[rSCAN] Al4OsNi3 (Im-3m): formation enthalpy = -0.7 eV per atom
[PET-OMat-S (machine-learned potential)] Zr2Li5 (R-3m): formation enthalpy = 0.4 eV per atom
[PBEsol] TiAl3 (P4/mmm): formation enthalpy = -0.2 eV per atom [lab value: TiAl3 (γ, I4/mmm): formation enthalpy -142.3 kJ/mol]
[PET-OMAD-S (machine-learned potential)] SbAlP2 (P3m1): formation enthalpy = 0.0 eV per atom
[PET-OMAD-S (machine-learned potential)] GaScPAs (R3m): formation enthalpy = -0.6 eV per atom
[LAK] antiperovskite AlSc3C (Pm-3m): formation enthalpy = -0.7 eV per atom
[r2SCAN] Ru2GeTa (P4/mmm) (remark: doubtful): formation enthalpy = -0.3 eV per atom
[LDA] ZrNbMoC2 (R3m): formation enthalpy = -0.6 eV per atom
[LDA] SnPb2S2Se (I4/mmm) (remark: doubtful: it includes the strain energy of another functional's geometry): formation enthalpy = -0.5 eV per atom
[r2SCAN] Al2MoTi3N2 (P3m1): formation enthalpy = -1.1 eV per atom
[LDA] FeHfSi (Pnma): formation enthalpy = -0.9 eV per atom
[PBEsol] NiAg2Al (F-43m): formation enthalpy = -0.1 eV per atom
[r2SCAN] WRuN (R3m): formation enthalpy = 0.0 eV per atom
[MS2] ordered Mg0.5Zn0.5Se (P3m1) (remark: doubtful: it includes the strain energy of another functional's geometry): formation enthalpy = -1.0 eV per atom
[PET-OMat-S (machine-learned potential)] Ta2HfC3 (P-3m1): formation enthalpy = -0.8 eV per atom
[r2SCAN+SOC] VTi2CN2 (I4mm) (remark: doubtful: it includes the strain energy of another functional's geometry): formation enthalpy = -1.4 eV per atom
[LAK] Ru2LuSi2 (I4/mmm): formation enthalpy = -0.9 eV per atom
[PET-OMat-S (machine-learned potential)] Ag2BaS2 (I4/mmm): formation enthalpy = -0.8 eV per atom
[PBE] Al2GaN3 (P3m1): formation enthalpy = -1.1 eV per atom
[r2SCAN] GaPt3 (I4/mcm): formation enthalpy = -0.5 eV per atom [lab value: GaPt3 (Pm-3m): formation enthalpy -0.428 eV/atom (powder, direct synthesis calorimetry at 1373 K)]
[PBEsol] half-Heusler TiNiGe (F-43m): formation enthalpy = -0.7 eV per atom
[LDA] ordered InP0.5Sb0.5 (R-3m): formation enthalpy = 0.0 eV per atom
[PBEsol] Al2ScInN4 (R-3m): formation enthalpy = -1.1 eV per atom
[PBE] titanium monoboride (TiB) (Pnma) (remark: doubtful: it includes the strain energy of another functional's geometry): formation enthalpy = -0.8 eV per atom [lab value: formation enthalpy -160.25 kJ/mol (298 K)]